DFT results

formula & space group & system & method & remark & volume [Å³ per atom] & experiment \\
\hline
hexagonal close-packed Mg & - & - & PW91 & - & 22.9 & volume = 23.24 Å³/atom (diffraction) \\
berndtite (SnS$_2$) & P$\bar{3}$m1, trigonal & at 1 GPa & PET-MAD-S 1.6+D3(BJ) (machine-learned potential) & - & 22.2 & - \\
barium magnesium arsenide BaMg$_2$As$_2$ & C2/m, monoclinic & - & GGA-PBEsol & - & 26.4 & - \\
Ti$_2$PtAl intermetallic & I4/mmm, tetragonal & - & EAM (force field) & doubtful: it relaxed to a cell whose proportions differ from the given one's by over 8% & 16.5 & - \\
osarsite (OsAsS) & - & - & DFT-LDA & - & 15.8 & - \\
B2 ScCd & Pm$\bar{3}$m, cubic & - & GGA-PBE & - & 22.3 & - \\
BeCdSSe & P3m1 & -0.75% biaxial strain in the (0001) plane & MACE-MPA-0 (machine-learned potential) & - & 21.2 & - \\
AlBNAs & R3m, rhombohedral & (0001) in-plane biaxial strain of -1% & PET-OMat-S (machine-learned potential) & - & 12.5 & - \\
rutile GeO$_2$ & - & - & r²SCAN & - & 9.4 & volume = 9.26 Å³/atom (diffraction) \\
niobium tantalum carbide NbTaC$_2$ & R$\bar{3}$m, rhombohedral & - & GGA-PBEsol & - & 11.0 & - \\
delta′-NbN & - & - & r²SCAN & - & 10.7 & volume = 10.55 Å³/atom (diffraction) \\
L10 NbIr & - & - & GGA-PBE & - & 16.1 & volume = 15.66 Å³/atom (diffraction) \\
zinc oxide ZnO & F$\bar{4}$3m, cubic & ε_[110] = +1.2%, uniaxial & PBE+D3(BJ) & - & 12.2 & unstrained ZnO (P63mc): volume = 11.80 Å³/atom (diffraction) \\
Mg7Zn & P-6m2 & - & MACE-MPA-0 (machine-learned potential) & - & 21.6 & - \\
hexagonal close-packed Zn & - & - & GGA-PBEsol & - & 14.1 & volume = 15.21 Å³/atom (diffraction) \\
Zr & Fm$\bar{3}$m, cubic & - & optB88-vdW & - & 23.1 & Zr (Im-3m): volume = 23.72 Å³/atom (diffraction) \\
PtS & P42/mmc & -2.25% uniaxial strain along [001] & DFT-LDA & - & 18.0 & unstrained PtS (P42/mmc): volume = 18.36 Å³/atom (diffraction) \\
magnesium cadmium telluride MgCdTe$_2$ & P$\bar{4}$m2, tetragonal & - & r²SCAN & - & 34.5 & - \\
alpha-Sn & - & (001) in-plane biaxial strain of +4.5% & GGA-PBE & - & 38.5 & unstrained Sn (Fd-3m): volume = 34.19 Å³/atom (diffraction) \\
SbPS4 & I-4 & - & optB88-vdW & - & 25.0 & SbPS4 (P-1): volume = 25.58 Å³/atom (293 K, diffraction) \\
IrRhPt$_2$ intermetallic & P3m1, trigonal & - & DFT-LDA & - & 14.3 & - \\
nickel hydride NiH & Fm$\bar{3}$m, cubic & - & GGA-PBEsol & - & 6.2 & - \\
zinc-blende ZnSe & F$\bar{4}$3m, cubic & - & GGA-PBEsol & - & 22.4 & volume = 22.55 Å³/atom (diffraction) \\
A15 Ta$_3$Sn & - & - & GGA-PBEsol & - & 18.2 & volume = 18.36 Å³/atom (diffraction) \\
θ-TaN & P-6m2 & - & GGA-PBE & - & 10.8 & volume = 10.78 Å³/atom (diffraction) \\
LuBi$_2$O$_4$Cl & P4/mmm, tetragonal & - & GGA-PBEsol & - & 16.1 & volume = 16.18 Å³/atom (diffraction) \\
Li$_3$Au intermetallic & Fm$\bar{3}$m, cubic & ε_[001] = +1.5%, uniaxial & DFT-LDA & - & 14.4 & unstrained Li3Au (Fm-3m): volume = 15.64 Å³/atom (diffraction) \\
rock-salt LiH & - & - & PET-OMAD-S (machine-learned potential) & - & 7.8 & volume = 8.45 Å³/atom (diffraction) \\
Al$_2$SbP & R$\bar{3}$m, rhombohedral & - & GGA-PBEsol & - & 19.3 & - \\
cubic perovskite CsHgF3 & Pm-3m & - & GGA-PBEsol & - & 19.2 & volume = 19.09 Å³/atom (diffraction) \\
TiAgGa$_2$ intermetallic & I$\bar{4}$m2, tetragonal & - & GGA-PBEsol & - & 15.9 & - \\
AuCu3-type ScIn3 & Pm-3m & - & PET-OMAD-S (machine-learned potential) & - & 22.0 & volume = 22.18 Å³/atom (diffraction) \\